Computed values

formula & symmetry & case & measured & theory & remark & result \\
\hline
LiSrP & #129 & - & - & PBEsol & - & lowest optical phonon at the zone centre (negative if imaginary) 101.5 cm⁻¹ \\
pseudobrookite-type Sc$_2$TiO$_5$ & - & - & - & HSE06 & - & calculated smallest direct gap 5.022 eV \\
MoGeSi & P4/mmm & - & - & HISS+SOC & - & calculated band gap 0.0 eV \\
LiRh2Mg & Fm-3m & - & - & PET-OMat-S (machine-learned potential) & - & shear modulus (Hill average) 26.63 GPa; Young's modulus (Hill average) 73.56 GPa; elastic constant C11 119.8 GPa; elastic constant C12 94.83 GPa; elastic constant C44 44.02 GPa; Poisson's ratio (Hill average) 0.381 \\
antiperovskite Y$_3$SnC & - & - & - & r2SCAN-L & - & density of states within about 0.4 eV of the Fermi level 0.429 states/eV per atom \\
Ca4N2HI & R-3m & - & - & r²SCAN & - & calculated smallest direct gap 2.643 eV \\
Sc$_2$MnNi$_2$Sn & #164 & - & - & PBEsol+SOC & - & density of states within about 0.2 eV of the Fermi level 0.959 states/eV per atom; largest spin moment on one atom 3.441 μB; largest orbital moment on one atom, in size 0.016 μB \\
MgAgCu & #129 & - & - & r²SCAN & - & density of states within about 0.2 eV of the Fermi level 0.296 states/eV per atom; Drude plasma energy (mean over directions) 7.802 eV; Drude plasma energy (in the basal plane) 7.894 eV; Drude plasma energy (along c) 7.614 eV; resistivity times mean free path, ρλ (mean over directions) 9.570 10⁻¹⁶ Ω m²; resistivity times mean free path, ρλ (in the basal plane) 9.088 10⁻¹⁶ Ω m² \\
LuZr$_3$ & #187 & - & - & r²SCAN & doubtful & Drude plasma energy (along c) 1.985 eV; resistivity times mean free path, ρλ (along c) 37.03 10⁻¹⁶ Ω m² \\
Ga$_2$SnGeSe$_2$ & #160 & - & - & r2SCAN+rVV10 & - & energy of formation -0.4 eV/atom \\
ScRhPtAu & #47 & - & - & PET-MAD-S 1.6 (machine-learned potential) & - & volume 16 Å³/atom \\
Cd$_5$S$_4$Te & #82 & - & - & LDA & doubtful: it includes the strain energy of another functional's geometry & energy of formation -0.6 eV/atom \\
Zr$_2$RuN$_3$ & #164 & fixed Zr$_2$NbN$_3$ cell & - & r²SCAN & - & mean distance to the nearest neighbour 2.238 Å; mean distance from the Ru site to its 6 nearest neighbours 2.185 Å \\
CrB-type NbB & - & +1.6% equibiaxial strain in (001) & unstrained NbB (Cmcm): volume 11.39 Å³/atom (diffraction) & PBEsol & - & volume 11 Å³/atom \\
rhombohedral graphite (C) & R-3m & -1% uniaxial strain along [11-20] & unstrained C (R-3m): volume 8.74 Å³/atom (diffraction) & SCAN+rVV10 & - & volume 9 Å³/atom \\
KGaBr$_3$ & #12 & fixed RbGaBr$_3$ cell & - & HSE06 & - & calculated smallest direct gap 4.151 eV \\
Sc$_3$S$_4$ & #12 & - & - & r2SCAN+SOC & doubtful: it includes the strain energy of another functional's geometry & energy of formation -2.3 eV/atom \\
CdAgCl$_3$ & #162 & fixed MgAgCl$_3$ cell & - & HSE06 & - & calculated smallest direct gap 3.838 eV \\
CsRbSbF5 & Amm2 & - & - & r²SCAN & - & lattice constant a 6.966 Å; lattice constant b 6.557 Å; lattice constant c 14.16 Å; density 4.468 g/cm³; mean distance to the nearest neighbour 2.273 Å; shortest distance from Rb to its first shell of neighbours 2.801 Å \\
Ti$_2$W$_2$C$_3$ & #12 & - & - & OFR2 & doubtful: it includes the strain energy of another functional's geometry & energy of formation -0.6 eV/atom \\
Cs$_2$Rb$_2$CdP$_2$ & #166 & - & - & PBEsol & - & hole mass (harmonic mean over directions) 1.208 m_e; shear modulus (Hill average) 6.54 GPa; Young's modulus (Hill average) 17.15 GPa; elastic constant C11 24.97 GPa; elastic constant C12 9.47 GPa \\
rhombohedral SrCaZrPbO6 & R3 & -1.6% uniaxial strain along [1-100] & - & MACE-MPA-0 (machine-learned potential) & - & volume 15 Å³/atom \\
YNb$_3$Al$_8$ & #160 & - & - & PBEsol & - & elastic constant C33 208.1 GPa; elastic constant C44 94.53 GPa; Poisson's ratio (Hill average) 0.217; longitudinal speed of sound in a polycrystal 6.994 km/s; transverse speed of sound in a polycrystal 4.205 km/s; elastic Debye temperature 542.8 K \\
Tl2HfBr2I4 & C2/m & - & - & PET-OMat-S (machine-learned potential) & without LO-TO splitting & top optical phonon 191 cm-1 \\